Simulation summary

| Compound | Space group | Case | experimental value | Functional | Remark | Result |
|---|---|---|---|---|---|---|
| Mo$_2$S$_3$Te | P3m1, no. 156 | neutral interstitial S, supercell size: 24 atoms, reference: pure elements | - | DFT (r2SCAN) | doubtful: it includes the strain energy of another functional's geometry | formation energy 1.76 eV |
| Mo2SeTe3 | P3m1 | Sb substituting for Te (site 3 of 3), 1 in 12 | - | rev-vdW-DF2 | - | lattice constant a 3.467 Å; lattice constant c 13.72 Å; mean distance from the doped site to its 3 nearest neighbours 2.781 Å; change in volume per atom -1.012 % |
| Al6GaInP6As2 | Cm | - | - | DFT-PBEsol | - | volume 21.6 Å³/atom |
| cesium monoxide (Cs$_2$O) | R$\bar{3}$m, no. 166 | (11$\bar{2}$0) face, d$_{slab}$ = 6.4 Å | Cs2O (R-3m): electron affinity = 0.6 eV (n-type) | HSE06@PBE | - | electron affinity 1.44 eV |
| aluminium monoselenide (AlSe) | C2/m, no. 12 | sheet, 1 ML | - | r²SCAN+D3(BJ) | - | formation energy -0.69 eV/atom |
| VNbO$_4$ | Pmma, no. 51 | - | - | DFT-PBE | - | density of states within about 0.4 eV of the Fermi level 0.411 states/eV per atom; spin polarisation near the Fermi level 53.39 %; largest spin moment on one atom 1.071 μB |
| nickel monoaluminide (NiAl) | R$\bar{3}$m, no. 166 | (10$\bar{1}$0) face, d$_{slab}$ = 4.7 Å | - | DFT-PBEsol | - | density of states within about 0.2 eV of the Fermi level 0.619 states/eV per atom |
| Ba3CaRu2O9 | P63/mmc | - | a = 5.891, c = 14.571 Å (diffraction) | DFT (r2SCAN) | - | lattice constant a 5.917 Å; lattice constant c 14.34 Å |